Calculated properties

trigonal Ta₂W₃Ru₄ [P3̄m1] by r2SCAN → volume per atom 15.5 A^3/atom
Ba2BiSbO6 [C2/m], +1% uniaxial strain along [100] by BLYP+D3 → volume per atom 17.1 A^3/atom [observed: unstrained Ba2BiSbO6 (C2/m): volume = 15.54 Å³/atom (diffraction)]
tetragonal BaZr₂As₂ [I4/mmm] by PET-MAD-S 1.6 (machine-learned potential) → volume per atom 26.5 A^3/atom
trigonal BaNi₂As₂ [P3̄m1] by PBEsol → volume per atom 19.9 A^3/atom
tetragonal Nb₂VMn₃ [P4/mmm], under biaxial strain of +1% in the (110) plane by HSE06 → volume per atom 13.4 A^3/atom
LiInS2 [P3m1] by PET-MAD-S 1.6 (machine-learned potential) → volume per atom 20.5 A^3/atom [observed: LiInS2 (Pna21): volume = 22.43 Å³/atom (diffraction)]
alpha′-Ag₃In [Pm3̄m], uniaxial [111] strain of +0.5% by HISS (remark: doubtful: the k-mesh, or the interpolation on it, may be too coarse) → volume per atom 18.6 A^3/atom [observed: unstrained Ag3In (Pm-3m): volume = 17.79 Å³/atom (diffraction)]
monoclinic Li₂InRhO₄ [P2/m] by PBEsol → volume per atom 10.0 A^3/atom
NaPCO [R-3] by LDA → volume per atom 15.4 A^3/atom
tetragonal Al₃PAs₂ [I4/mmm] by PBEsol → volume per atom 17.4 A^3/atom
hexagonal LaAg₂Al₃ [P6/mmm] by r2SCAN → volume per atom 19.8 A^3/atom
trigonal TiVRuC [P3̄m1] by optB86b-vdW → volume per atom 11.9 A^3/atom
cubic ScAg₅ [F4̄3m] by HSE06 → volume per atom 19.1 A^3/atom
montroydite (HgO) [Pnma], under biaxial strain of +2% in the (001) plane by r2SCAN+D3(BJ) → volume per atom 16.6 A^3/atom [observed: unstrained HgO (Pnma): volume = 16.07 Å³/atom (diffraction)]
Cd4HgS5 [I-4m2] by PET-OMat-S (machine-learned potential) → volume per atom 26.3 A^3/atom
orthorhombic SrCd₂GeSi [Fmm2] by SOGGA → volume per atom 22.3 A^3/atom
Ga2SeS [R3m], +1% uniaxial strain along [1-100] by HSE06+D3(BJ) → volume per atom 22.3 A^3/atom
BaCaCdP2 [Cmc21] by PET-MAD-S 1.6 (machine-learned potential) → volume per atom 26.5 A^3/atom
tetragonal Ti₂ZnAl [I4/mmm] by r2SCAN → volume per atom 15.6 A^3/atom
rhombohedral Ra₂LaSbO₆ [R3̄], uniaxial [112̄0] strain of -0.75% by r2SCAN → volume per atom 16.6 A^3/atom
tetragonal AlRh₂NiC [P4/mmm] by HSE06 → volume per atom 11.9 A^3/atom
rhombohedral AgLaO₂ [R3̄m] by r2SCAN → volume per atom 19.4 A^3/atom
monoclinic Cu₅Sn [P2/m] by r2SCAN → volume per atom 13.1 A^3/atom
blue gold (AuIn₂), under biaxial strain of -0.5% in the (110) plane by HSE06 → volume per atom 23.7 A^3/atom [observed: unstrained AuIn2 (Fm-3m): volume = 22.91 Å³/atom (diffraction)]